Computed values

At the r²SCAN level, Sr2YbRuO6 (space group P21/c) shows a mean atomic volume of 13.4 Å³ per atom.
According to r²SCAN, K2HgF6 (space group Fm-3m, No. 225) has a mean atomic volume of 16.5 Å³ per atom.
At the r2SCAN+U level, BaLaNiRuO6 (space group R3) shows a mean atomic volume of 12.6 Å³ per atom.
At the r2SCAN+U level, TiTa2O6 (space group C2/m) shows a mean atomic volume of 11.5 Å³ per atom.
According to r²SCAN, MnCoIrGe (space group P42/mmc) has a mean atomic volume of 13.0 Å³ per atom.
Experimentally, Cs2Al2O(AsO4)2 (P-1) has a volume of 17.66 Å³/atom (295 K, diffraction). According to HSE06, Cs2Al2O(AsO4)2 (space group P-1, No. 2) has a mean atomic volume of 18.2 Å³ per atom.
At the r²SCAN level, Na3VO4 (space group P6_3mc, No. 186) shows a mean atomic volume of 14.7 Å³ per atom.
When LuOBr (P4/nmm) is measured, the volume is 19.73 Å³/atom (293 K, diffraction). At the r2SCAN+rVV10 level, LuOBr (space group P4/nmm, No. 129) shows a mean atomic volume of 19.4 Å³ per atom.
Measurements on LiZnP (F-43m) find a volume of 16.08 Å³/atom (diffraction). At the r2SCAN+rVV10 level, LiZnP (space group P6_3mc, No. 186) shows a mean atomic volume of 14.8 Å³ per atom.
According to r2SCAN+rVV10, Au3RhCl6 (space group C2/m, No. 12) has a mean atomic volume of 21.9 Å³ per atom.
According to r2SCAN+rVV10, BaSr2BN3 (space group P4/mmm) has a mean atomic volume of 18.8 Å³ per atom.
At the optB86b-vdW level, PdSiS3 (space group C2/m) shows a mean atomic volume of 20.7 Å³ per atom.
According to r2SCAN+U, Mn3V3O10 (space group P-1) has a mean atomic volume of 11.5 Å³ per atom.
According to r2SCAN+U, NaMnCrO4 (space group Imma, No. 74) has a mean atomic volume of 10.9 Å³ per atom.
At the r²SCAN level, MnPoO3 (space group Pnma, No. 62) shows a mean atomic volume of 12.9 Å³ per atom.
According to r²SCAN, CsCo2Te2 (space group Cmmm, No. 65) has a mean atomic volume of 27.9 Å³ per atom.
At the r²SCAN level, Mg5Tl (space group Cm) shows a mean atomic volume of 23.4 Å³ per atom.
At the r2SCAN+U+rVV10 level, MnAl2O4 spinel (space group Fd-3m) shows a mean atomic volume of 9.8 Å³ per atom.
At the r2SCAN+U level, Mn4AsCl5 (space group P31m, No. 157) shows a mean atomic volume of 28.9 Å³ per atom.
According to r²SCAN, UMnC2 (space group Pnma, No. 62) has a mean atomic volume of 11.8 Å³ per atom.
At the r²SCAN level, Dy2ZnSb4 (space group P-4m2, No. 115) shows a mean atomic volume of 26.2 Å³ per atom.
According to PBE, ThUHg6 (space group P4/mmm, No. 123) has a mean atomic volume of 25.8 Å³ per atom.
According to r²SCAN, Ni2TlBi2Sb (space group P6_3/mmc, No. 194) (no spin) has a mean atomic volume of 23.8 Å³ per atom.
According to r2SCAN+rVV10, Cu2SnBr6 (space group Cm, No. 8) has a mean atomic volume of 27.2 Å³ per atom.